Calculated properties

According to PBE, the (110) face of AgSe (No. 216) (10.5 Å thick layer) has a work function of 5.82 eV.
According to MS2, a 2D form of 2H graphite (C) (1-layer-thick film) (remark: doubtful) has a work function of 4.05 eV. Measurements on C (bilayer graphene on H-terminated SiC, P63/mmc) find a work function of 4.92 eV (few layers, 2 layers, frequency-modulated Kelvin probe force microscopy).
At the PBE level, a (100)-oriented film of ZrAl3 (ca. 8 Å thick, outermost aluminum exchanged for iridium) shows a work function of 4.15 eV.
According to r2SCAN, the (100) surface of BaFe2PAs (I4mm) (3.8 Å film) (remark: doubtful) has a work function of 4.17 eV.
At the PBE level, the (101) face of L10 AgAu (No. 123) (9.6 Å thick layer) shows a work function of 4.84 eV.
At the vdW-DF2 level, the (10-10) face of RhCo (No. 194) (4.5 Å thick layer) shows a work function of 5.06 eV.
At the PBE level, the (111) surface of Ag (Fm-3m) (4.8 Å film) shows a work function of 4.55 eV. In experiments on it, the work function is 4.5 eV (single crystal, (111) face, 298 K, UPS secondary electron cutoff).
At the PBEsol level, the (110) surface of L10 FePt (P4/mmm) (7.6 Å film) shows a work function of 5.08 eV.
According to PBE, a (110) film of TiO2 (about 10 Å thick, with Se for the outermost O) has a work function of 5.49 eV.
At the PBE level, the (100) face of MoGeSi (No. 107) (4.9 Å thick layer) shows a work function of 4.78 eV.
According to PBEsol, the (110) face of bcc Ta (13.9 Å thick layer) has a work function of 4.85 eV. Measurements on it find a work function of 4.8 eV (bcc, (110) face).
At the PBEsol level, the (100) surface of Zr2CN (P4/nmm) (6.5 Å film) shows a work function of 3.09 eV.
According to PBE, the (110) face of rocksalt TiC (No. 225) (12.3 Å thick layer) has a work function of 3.91 eV. Experimentally, the (110) surface of TiC (Fm-3m) has a work function of 3.7 eV ((110) face).
According to PBEsol, the (101) face of CoNiSi4 (No. 123) (12.4 Å thick layer) has a work function of 4.96 eV.
At the PBE level, the (010) face of ZrTiSi2 (No. 26) (15.5 Å thick layer) shows a work function of 3.75 eV.
According to PBEsol, the (100) surface of MnP-type NiSi (Pnma) (7.8 Å film) has a work function of 4.90 eV. Experiment gives NiSi (Pnma) a work function of 4.82 eV.